Computed values

| Compound | Symmetry | Case | Theory | Remark | Result | observed |
|---|---|---|---|---|---|---|
| CoZnCa3O6 | No. 167 | - | r²SCAN+U | - | saturation magnetization 0.09 T | - |
| Co4Mg3Ge3 | No. 8 | - | DFT-r2SCAN | - | cell volume per atom 14.1 Å3/atom | - |
| InCoBaO4 | No. 11 | - | r²SCAN+U | - | ρ_calc 6.07 g/cm3; E_hull (compound itself excluded from the hull) 81 meV per atom | - |
| Co2Sr2N3 | No. 47 | - | DFT-r2SCAN | the magnetic order is undecided | largest atomic magnetic moment 1.39 μB; saturation magnetization 0.00 T; absolute value of the spin polarization at E_F 0.00 %; E(lowest non-FM order) − E(FM) -205.3 meV per magnetic atom | - |
| rubidium polyphosphate | No. 160 | NSP calculation | DFT-r2SCAN | - | heat of formation -2.17 eV atom⁻¹ | RbPO3 (P21/c): formation enthalpy = -2.565 eV/atom (298.15 K, National Bureau of Standards evaluation of decomposition pressures) |
| WIn4O5 | No. 2 | - | DFT-r2SCAN | - | ρ_calc 7.47 g/cm3; E_hull (compound itself excluded from the hull) 57 meV per atom; cohesive energy per atom 4.68 eV atom⁻¹; density of states at the Fermi level 0.20 per eV per atom | - |
| Ag2PdMo | No. 2 | - | DFT-r2SCAN | - | ρ_calc 10.75 g/cm3; E_hull (compound itself excluded from the hull) 35 meV per atom; cohesive energy per atom 3.89 eV atom⁻¹; density of states at the Fermi level 0.39 per eV per atom | - |
| Ba3B19O7 | C2 | - | DFT-r2SCAN | - | calculated minimum direct energy gap 0.19 eV | - |
| CuTi2SbO6 | Amm2 | - | r²SCAN+rVV10 | - | ρ_calc 5.45 g/cm3; E_hull (compound itself excluded from the hull) 156 meV per atom; cohesive energy per atom 5.73 eV atom⁻¹; density of states at the Fermi level 0.20 per eV per atom | - |
| BaSeS2 | No. 113 | - | r²SCAN+rVV10 | - | total magnetic moment per atom 0.00 Bohr magnetons per atom | - |
| OsTaC | No. 129 | - | DFT-r2SCAN | - | heat of formation -0.31 eV atom⁻¹ | - |
| SbBrCl3 | P1 | - | G0W0 with spin-orbit coupling | - | calculated bandgap energy 2.90 eV | - |
| Cs2Au3SnBi | R3m | - | DFT-HSE06 | - | calculated bandgap energy 0.00 eV | - |
| ScCoNiF7 | No. 14 | - | r²SCAN+U | - | heat of formation -3.07 eV atom⁻¹ | - |
| TiMo4Ga2 | Pmm2 | - | DFT-r2SCAN | - | ρ_calc 8.95 g/cm3; E_hull (compound itself excluded from the hull) 1 meV per atom; cohesive energy per atom 4.97 eV atom⁻¹; density of states at the Fermi level 0.40 per eV per atom | - |
| Ni2Si3P | No. 224 | - | DFT-r2SCAN | - | compression modulus 154 GPa | - |
| InGaSe | Cmcm | - | r²SCAN+rVV10 | - | cell volume per atom 24.9 Å3/atom | - |
| Ir2FeMn3 | No. 38 | - | DFT-r2SCAN | - | largest atomic magnetic moment 3.67 μB; saturation magnetization 0.00 T; absolute value of the spin polarization at E_F 0.00 %; E(lowest non-FM order) − E(FM) -323 meV per magnetic atom | - |
| ScIn2N3 | I4/mmm | - | DFT-r2SCAN | - | heat of formation -0.64 eV atom⁻¹ | - |
| GaPtMg | No. 194 | - | DFT-r2SCAN | - | ρ_calc 9.92 g/cm3; cohesive energy per atom 4.14 eV atom⁻¹; density of states at the Fermi level 0.29 per eV per atom | - |
| Sc8MgK10GeS20 | No. 10 | (151) surface | DFT-r2SCAN | - | ionization potential 4.41 eV | - |
| Pb2Mo2O(P2O7)2 | P-1 | - | r²SCAN+U | - | ρ_calc 4.40 g/cm3; E_hull (compound itself excluded from the hull) 170 meV per atom | - |
| CaYFe4Si4 | P4/mmm | - | DFT-r2SCAN | - | cell volume per atom 15.7 Å3/atom | - |
| Hf3O5 | No. 2 | - | DFT-r2SCAN | - | ρ_calc 10.52 g/cm3; E_hull (compound itself excluded from the hull) 71 meV per atom; cohesive energy per atom 7.66 eV atom⁻¹; density of states at the Fermi level 0.06 per eV per atom | - |
| Bi4Fe2O9 | C2 | - | r²SCAN+rVV10 | - | largest atomic magnetic moment 3.57 μB; saturation magnetization 0.00 T; E(lowest non-FM order) − E(FM) -310 meV per magnetic atom | - |
| WNaSi2 | No. 11 | - | DFT-r2SCAN | - | ρ_calc 5.45 g/cm3; E_hull (compound itself excluded from the hull) 51 meV per atom; cohesive energy per atom 4.78 eV atom⁻¹; density of states at the Fermi level 0.24 per eV per atom | - |
| MoVTi2Te5 | No. 2 | - | r²SCAN+rVV10 | - | largest atomic magnetic moment 2.40 μB; saturation magnetization 0.01 T; absolute value of the spin polarization at E_F 27 % | - |
| AlCo6Si | No. 123 | - | DFT-r2SCAN | - | ρ_calc 7.74 g/cm3; E_hull (compound itself excluded from the hull) 17 meV per atom; cohesive energy per atom 4.80 eV atom⁻¹; density of states at the Fermi level 0.40 per eV per atom | - |
| CaSnC2O6 | No. 4 | - | DFT-r2SCAN | - | heat of formation -1.88 eV atom⁻¹ | - |
| MnLuC2 | No. 194 | double counting: fixed, bands: r2scan, kelvin: 600 | r²SCAN+DMFT at 600 K with a fixed double counting | - | proportion of states on the magnetic ions at the poorer edge of the DMFT band gap, defined as 0 if the gap is absent or set by a broad band 0.00 % | - |
| zirconium oxide sulfide | No. 62 | - | DFT-HSE06 | - | calculated minimum direct energy gap 2.75 eV | - |
| IrRu2O7 | No. 14 | - | r²SCAN+rVV10 | - | ρ_calc 7.93 g/cm3; E_hull (compound itself excluded from the hull) 49 meV per atom; cohesive energy per atom 5.10 eV atom⁻¹; density of states at the Fermi level 0.34 per eV per atom | - |